First-principles data

Within GW (G₀W₀@r2SCAN), SnAs2Se4 in R-3m is found to have a computed smallest direct gap of 0.667 eV.
When unstrained InGaO3 (P63/mmc) is measured, a = 3.31, c = 12.039 Å (diffraction). hexagonal InGaO3 in P63/mmc (-2.25% uniaxial strain along [11-20]) was studied in DFT-r2SCAN, where its lattice constant c equals 12.12 Å, its density equals 6.763 g/cm³, its mean distance to the nearest neighbour equals 1.981 Å, its shortest distance from In to its first shell of neighbours equals 2.174 Å, its longest distance from In to its first shell of neighbours equals 2.200 Å and its mean transverse strain equals 0.769 %.
B4AsSb3 in R3m was studied in DFT-r2SCAN (remark: without LO-TO splitting), where its top optical phonon equals 661 cm-1.
Within DFT-r2SCAN, intermetallic Ag3Cu in P4/mmm is found to have a computed band gap of 0.00 eV.
Within DFT-PBEsol, the lutetium gallium selenide LuGaSe2 in R-3m is found to have a bulk modulus of 44 GPa.
Within MACE-MPA-0 (machine-learned potential), intermetallic Pt2Cu in I4/mmm is found to have a volume of 14.5 Å³/atom.
ordered CaSi1.5Ge0.5O5 in P-1 was studied in DFT-r2SCAN, where its volume equals 10.4 Å³/atom.
PbCd3TeSSe2 in Cm (using the PbZn3TeSSe2 cell parameters) was studied in DFT-r2SCAN (remark: doubtful: a control may not isolate what it is meant to, or may not be quite as described), where its mean electronic relative permittivity equals 8.529.